Computed values

revPBE gives sphalerite ZnSe a shear modulus (VRH average) of 19.21 GPa, a Hill Young's modulus EH of 50.33 GPa and a C44 of 26.38 GPa. In the lab, it shows a shear modulus of 29.1 GPa, a Young's modulus of 67 GPa (polycrystal, standard CVD) and a C44 of 39.84 GPa (cubic, single crystal, 300 K, ultrasonic).

PBEsol predicts that YPd₂B₂C [I4/mmm, No. 139] has a density of states within about 0.2 eV of the Fermi energy of 0.430 states/eV per atom, a Drude plasma energy ħω_p averaged over directions of 5.050 eV, an ab-plane unscreened plasma frequency of 4.927 eV, a c-axis Drude plasma frequency of 5.289 eV, a directionally averaged resistivity–mean free path product of 10.40 10⁻¹⁶ Ω m² and a product of resistivity and electron mean free path in the ab plane of 10.79 10⁻¹⁶ Ω m².

PBE predicts that TlPbI3 [Pm-3m] (at 2 GPa) (remark: without LO-TO splitting) has a highest-frequency Γ mode without LO–TO splitting of 110 cm-1.

PBE predicts that rock-salt ZrC [Fm-3m] (+4.5% uniaxial strain along [001], other dimensions held) has a density of states within about 0.2 eV of the Fermi energy of 0.158 states/eV per atom, a ⟨vF⟩ of 5.502 10⁵ m/s, a strain energy of 32.07 meV per atom and a longitudinal stress in uniaxial tension (+) or compression (−) of 16.22 GPa.

PBE predicts that HfZr₂NbO₈ [I-4, No. 82] (ε_[001] = -2%, uniaxial) has a strain averaged over the two transverse directions of 0.216 %.

PBEsol gives Co₃PdFe₃ [R3, No. 146] a density of 9.315 g/cm^3, a nearest-neighbor distance averaged over all atoms of 2.456 angstrom, a unit-cell parameter a of 6.686 angstrom, a c-axis lattice parameter of 6.227 angstrom and a ⟨d⟩ from the Fe site to its 12 NNs of 2.534 angstrom.

MACE-MPA-0 (machine-learned potential) predicts that Hf₂CoIr₃Si₄ [C222, No. 21] has a volume per atom of 15.0 Å³ per atom.

MACE-MPA-0+D3(BJ) (machine-learned potential) gives CuAsPCl [P3m1, No. 156] a volume per atom of 18.2 Å³ per atom.